band alignment in G0W0 (on r2SCAN's bands) predicts that cadmium(II) telluride (110) has a G₀W₀ ionization energy (IE) of the lowest-energy facet of 6.30 eV and an electron affinity from one-shot GW of 4.52 eV. In the lab, the (110) surface of CdTe (F-43m) shows an ionisation energy of 5.8 eV ((110) face). In the lab, CdTe (F-43m) shows an electron affinity of 4.28 eV.

DFT (r2SCAN) predicts that Ni2TiGe (Fm-3m) has an atomic volume of 12 A^3/atom.

r2SCAN+rVV10 predicts that the (041) surface of Sc3Te (Cmcm) has a work function Φ of 3.5 eV.

DFT (r2SCAN) gives tetragonal CaPtAl6 (100) (P4/mmm, tetragonal) a surface energy of 1.2 J/m^2.

DFT (r2SCAN) gives the (21-31) surface of Nb2Co12P7 (P-6) a surface energy of 2.1 J/m^2.

DFT (r2SCAN) predicts that tetragonal scandium disilicide (I4_1/amd, tetragonal) has a shear elastic modulus of 73 GPa and a modulus of elasticity in tension of 173 GPa.

r2SCAN+rVV10 gives monoclinic ZnBeSi2N4 (100) (Pc, monoclinic) a surface energy of 2.5 J/m^2.

DFT (r2SCAN) gives NiAs-type nickel monotelluride (P6_3/mmc, hexagonal) a density of 8.36 g/cm3, an energy above the lowest-energy combination of other phases of 46 meV/atom, a cohesive energy (E_coh) of 3.61 eV/atom and a total density of states (TDOS) at EF of 0.62 per eV per atom. In the lab, it shows a density of 8.37 g/cm³ (NiAs type, X-ray density, X-ray powder diffraction) and a cohesive energy of 660 kJ/mol, or 3.42 eV per atom (heats of formation).

r2SCAN+rVV10 predicts that orthorhombic KGe3AsP2 (Pnma, orthorhombic) has a net magnetization of 0.0 μB per atom.

DFT (r2SCAN) gives Lu12Ta3TcO28 (C2) an atomic volume of 13 A^3/atom.

r2SCAN+U gives V_Fe (q = 0) in rhombohedral Zn2Fe3CrO8 (R-3m, rhombohedral) (Fe-rich limit) an E_form of 5.6 eV.

DFT (r2SCAN) gives tetragonal CaScPd2 (111) (P4/mmm, tetragonal) a work function Φ of 3.1 eV.